{"compound": "BeZnS₂", "space_group": "P3m1, #156", "system": "+3% biaxial strain in the (0001) plane, other dimensions held", "method": "GW (G0W0@PBE)", "calculated smallest direct gap [eV]": 4.464}
{"compound": "AgBiS₂", "space_group": "R-3m, #166", "system": "on the lattice of KBiS2", "method": "HSE06@PBE", "calculated smallest direct gap [eV]": 1.998}
{"compound": "sphalerite (ZnS)", "system": "-2% biaxial strain in the (001) plane", "method": "HSE06", "calculated smallest direct gap [eV]": 3.507, "experiment": "unstrained ZnS (zincblende, F-43m): band gap = 3.66 eV (300 K)"}
{"compound": "Si₂GeSn", "space_group": "Pmm2, #25", "system": "+1.5% biaxial strain in the (001) plane", "method": "PBE0", "remark": "doubtful: the step to a band edge, which was taken from another method's bands, may not hold here", "calculated smallest direct gap [eV]": 1.535}
{"compound": "BaMg₂Sb₂", "space_group": "P-3m1, #164", "system": "+1.6% biaxial strain in the (0001) plane", "method": "PBEsol", "calculated smallest direct gap [eV]": 1.300}
{"compound": "marcasite-type FeSe₂", "system": "at 2 GPa", "method": "GW (G0W0@PBE)", "calculated smallest direct gap [eV]": 0.985}
{"compound": "hexagonal Li3P", "space_group": "P63/mmc", "system": "-1% biaxial strain in the (0001) plane", "method": "MS2", "calculated smallest direct gap [eV]": 2.422}
{"compound": "wurtzite AlN", "system": "at 15 GPa", "method": "GW (G0W0@PBE)", "calculated smallest direct gap [eV]": 6.279, "experiment": "AlN (P63mc) at ambient pressure: band gap = 5.9 eV"}
{"compound": "K₂S", "space_group": "Fm-3m, #225", "system": "at 1.5 GPa", "method": "TASK", "calculated smallest direct gap [eV]": 5.576}
{"compound": "AlBN₂", "space_group": "R3m, #160", "system": "-0.8% biaxial strain in the (0001) plane", "method": "HSE06@PBE", "calculated smallest direct gap [eV]": 5.329}
{"compound": "CaF2", "space_group": "Fm-3m", "method": "PBE", "calculated smallest direct gap [eV]": 7.670, "experiment": "smallest direct gap = 12.1 eV (far-UV reflectance)"}
{"compound": "half-Heusler LiZnP", "system": "-1.5% uniaxial strain along [001]", "method": "GW (G0W0@PBEsol)", "calculated smallest direct gap [eV]": 2.368}
{"compound": "alpha-GeTe", "space_group": "R3m, #160", "system": "-2% biaxial strain in the (0001) plane", "method": "WC", "remark": "doubtful: the gap is so narrow that the bands may be crossed or inverted", "calculated smallest direct gap [eV]": 0.415}
{"compound": "CdSe", "space_group": "P63/mmc", "method": "r2SCAN", "calculated smallest direct gap [eV]": 0.547, "experiment": "CdSe (P63mc): band gap = 1.74 eV (300 K)"}
{"compound": "RbO₃Cl", "space_group": "R3m, #160", "method": "WC", "calculated smallest direct gap [eV]": 4.607}
{"compound": "hexagonal La₂O₃", "space_group": "P-3m1, #164", "system": "at 6 GPa", "method": "HSE06@PBE", "calculated smallest direct gap [eV]": 5.753, "experiment": "La2O3 (C-form, Ia-3): optical gap = 5.6 eV (film, onset of strong absorption, UV absorption edge)"}